caesium graphite [P6/mmm] by PBEsol => volume 13.9 Å³ per atom
ordered ZnTe<sub>0.5</sub>Se<sub>0.5</sub> [C2] by PBE+D3 => volume 25.8 Å³ per atom
GeSb<sub>2</sub>S<sub>2</sub>Te<sub>2</sub> [R3m] by LDA => volume 25.3 Å³ per atom
Al<sub>3</sub>InBP<sub>5</sub> [Cm] by PBE => volume 19.7 Å³ per atom
Ge3SiO8 [C2] by PBEsol => volume 14.7 Å³ per atom
rhombohedral perovskite lanthanum aluminium oxide by optB88-vdW => volume 11.2 Å³ per atom [lab value: volume 10.85 Å³/atom (diffraction)]
CdZn4Se3Te2 [R3m] by PET-OMAD-S+D3(BJ) (machine-learned potential) => volume 24.7 Å³ per atom
In<sub>5</sub>Sb<sub>4</sub>Bi [Imm2] by PBEsol => volume 35.3 Å³ per atom
ordered SnPbS<sub>0.5</sub>SeTe<sub>0.5</sub> [Pmmm] by LAK => volume 31.1 Å³ per atom
niobium iron antimonide half-Heusler by PBE => volume 17.6 Å³ per atom
ordered Mg<sub>0.75</sub>Zn<sub>0.125</sub>Cd<sub>0.125</sub>O [Cm] by PW91 => volume 12.9 Å³ per atom
InGa<sub>2</sub>Al<sub>3</sub>As<sub>5</sub>P [Cm] by PET-OMat-S (machine-learned potential) => volume 24.1 Å³ per atom